{"formula": "Au", "sg": "Fm-3m", "case": "at 4 GPa", "lab value": "Au (fc cubic, Fm-3m) at ambient pressure: density 19.3 g/cm³ (293 K); Au (fcc, Fm-3m) at ambient pressure: a = 4.079 Å (298 K, X-ray diffraction)", "xc": "GGA-PBEsol", "lattice constant a [Å]": 4.051, "density [g/cm³]": 19.67, "mean distance to the nearest neighbour [Å]": 2.865, "shortest distance from Au to its first shell of neighbours [Å]": 2.865, "longest distance from Au to its first shell of neighbours [Å]": 2.865, "change in volume [%]": -2.135}
{"formula": "CaPb2Sb2", "sg": "P-3m1", "xc": "LDA", "remark": "doubtful", "density of states within about 0.2 eV of the Fermi level [states/eV per atom]": 0.291}
{"formula": "Cd2SeTe", "sg": "R3m", "xc": "PBE0@PBE", "calculated band gap [eV]": 1.60}
{"formula": "TiZrO4", "sg": "R-3m", "case": "at 10 GPa", "xc": "GGA-PBEsol", "hole mass (harmonic mean over directions) [m_e]": 0.719}
{"formula": "dhcp Al", "case": "+3% biaxial strain in the (0001) plane, other dimensions held", "xc": "MEAM (force field)", "remark": "without LO-TO splitting", "top optical phonon [cm⁻¹]": 284}
{"formula": "AlBNAs", "sg": "P-6m2", "case": "on the lattice of AlBNP", "xc": "LDA", "bulk modulus [GPa]": 106}
{"formula": "TaNbAl6", "sg": "P4/mmm", "case": "-0.5% biaxial strain in the (001) plane", "xc": "GGA-PBEsol", "density of states within about 0.2 eV of the Fermi level [states/eV per atom]": 0.131, "energy relative to the unstrained cell [meV/atom]": 0.910, "mean in-plane stress, positive in tension [GPa]": -1.765}
{"formula": "Cs2GeF6", "sg": "Fm-3m", "lab value": "highest zone-centre phonon 614 cm⁻¹ (powder, Raman)", "xc": "GGA-PBEsol", "remark": "without LO-TO splitting", "top optical phonon [cm⁻¹]": 571}
{"formula": "CdHgTe2", "sg": "P3m1", "xc": "PET-OMat-S (machine-learned potential)", "remark": "without LO-TO splitting", "top optical phonon [cm⁻¹]": 130}
{"formula": "Hf3ZrO8", "sg": "P1", "case": "on the lattice of ZrTi3O8", "xc": "B3LYP", "calculated band gap [eV]": 6.33}
{"formula": "TiW2NbO8", "sg": "Pmmm", "xc": "GGA-PBE", "remark": "doubtful: it includes the strain energy of another functional's geometry", "energy of formation [eV per atom]": -2.25}
{"formula": "CrAl2", "sg": "P6/mmm", "xc": "PET-OMat-S (machine-learned potential)", "energy of formation [eV per atom]": 0.04}
{"formula": "YAl3N4", "sg": "Pm", "xc": "GGA-PBEsol", "mean distance from the Y site to its 4 nearest neighbours [Å]": 2.186}
{"formula": "wurtzite InN", "sg": "P63mc", "case": "+1.5% biaxial strain in the (0001) plane", "lab value": "InN (F-43m): highest zone-centre phonon 457 cm⁻¹ (film, Raman scattering)", "xc": "GGA-PBE", "remark": "without LO-TO splitting", "top optical phonon [cm⁻¹]": 531}
{"formula": "NaLaTi2O6", "sg": "I-42m", "case": "+2.4% biaxial strain in the (001) plane, other dimensions held", "xc": "GGA-PBEsol", "lowest optical phonon at the zone centre (negative if imaginary) [cm⁻¹]": -165.8, "mean electronic relative permittivity": 6.683, "long-wavelength refractive index (mean over directions)": 2.585}
{"formula": "Cr2Ga2GeO8", "sg": "C2/m", "xc": "PBE+U", "net moment [μB per atom]": 0.46}
{"formula": "FePd", "sg": "Pm-3m", "xc": "LDA", "remark": "not the ground state", "volume [Å³ per atom]": 13.0}
{"formula": "Nb3MoO8", "sg": "C222", "xc": "SevenNet-0 (machine-learned potential)", "remark": "doubtful: it relaxed to a cell whose proportions differ from the given one's by over 8%", "volume [Å³ per atom]": 13.6}
{"formula": "CaMgS2", "sg": "Fd-3m", "xc": "GGA-PBE", "remark": "doubtful: it includes the strain energy of another functional's geometry", "energy relative to the R-3m order [meV/atom]": 0.051}
{"formula": "alpha-quartz GeO2", "lab value": "band gap 6.6 eV (hexagonal, quartz type)", "xc": "GW (G0W0@PBE)", "calculated smallest direct gap [eV]": 6.024}
{"formula": "AgCoPdSn", "sg": "Pm", "xc": "r2SCAN+rVV10", "density of states within about 0.2 eV of the Fermi level [states/eV per atom]": 0.460, "spin polarisation near the Fermi level [%]": -26.61, "largest spin moment on one atom [μB]": 1.802}
{"formula": "MgCu2SiSe4", "sg": "Pmn2_1", "case": "-4.5% uniaxial strain along [100], other dimensions held", "xc": "LDA", "calculated band gap [eV]": 0.83}
{"formula": "MgSiO3", "sg": "R32", "lab value": "MgSiO3 (phase not stated): density 3.192 g/cm³ (298 K, monoclinic crystals)", "xc": "GGA-PBE", "lattice constant a [Å]": 4.894, "lattice constant c [Å]": 12.89, "density [g/cm³]": 3.743, "mean distance to the nearest neighbour [Å]": 1.854}
{"formula": "SiGe", "sg": "I2_12_12_1", "xc": "GGA-PBEsol", "shear modulus (Hill average) [GPa]": 56.42, "Young's modulus (Hill average) [GPa]": 137.4, "Poisson's ratio (Hill average)": 0.218, "Vickers hardness (empirical estimate) [GPa]": 8.519, "longitudinal speed of sound in a polycrystal [km/s]": 6.313}
{"formula": "Gd4Os7Ge6", "sg": "Im-3m", "xc": "PBE+U", "net moment [μB per atom]": 1.59}
{"formula": "PbSi5N8", "sg": "R-3m", "case": "+4.5% biaxial strain in the (0001) plane, other dimensions held", "xc": "GGA-PBEsol", "lowest optical phonon at the zone centre (negative if imaginary) [cm⁻¹]": 114.4}
{"formula": "In4Sb3I3", "sg": "P2/m", "case": "-1.5% biaxial strain in the (001) plane", "xc": "WC", "volume [Å³ per atom]": 32.6}
{"formula": "Hf2Se3Te", "sg": "P-3m1", "case": "P3m1 order with 12% unlike pairs", "xc": "PBE+D3(BJ)", "energy of formation [eV per atom]": -1.20}
{"formula": "CrBr2", "sg": "P-3m1", "case": "at 3 GPa", "xc": "GGA-PBE", "net moment [μB per atom]": 1.33}
{"formula": "Ni3SO6", "sg": "R3", "case": "-0.75% biaxial strain in the (0001) plane", "xc": "HSE06", "remark": "not the ground state; doubtful: the step to a band edge, which was taken from another method's bands, may not hold here", "calculated band gap [eV]": 2.86}
{"formula": "CuAl", "sg": "P-6m2", "lab value": "CuAl (η, C2/m): density 5.31 g/cm³", "xc": "GGA-PBE", "density [g/cm³]": 5.470, "mean distance to the nearest neighbour [Å]": 2.602, "lattice constant a [Å]": 2.785, "lattice constant c [Å]": 4.092, "mean distance from the Cu site to its 12 nearest neighbours [Å]": 2.693}
{"formula": "cubic SrTiO3", "sg": "Pm-3m", "case": "-1% biaxial strain in the (111) plane", "lab value": "unstrained SrTiO3 (cubic perovskite, Pm-3m): highest zone-centre phonon 546.1 cm⁻¹ (single crystal, 300 K, FTIR reflectivity)", "xc": "PET-OMAD-S (machine-learned potential)", "remark": "without LO-TO splitting", "top optical phonon [cm⁻¹]": 545}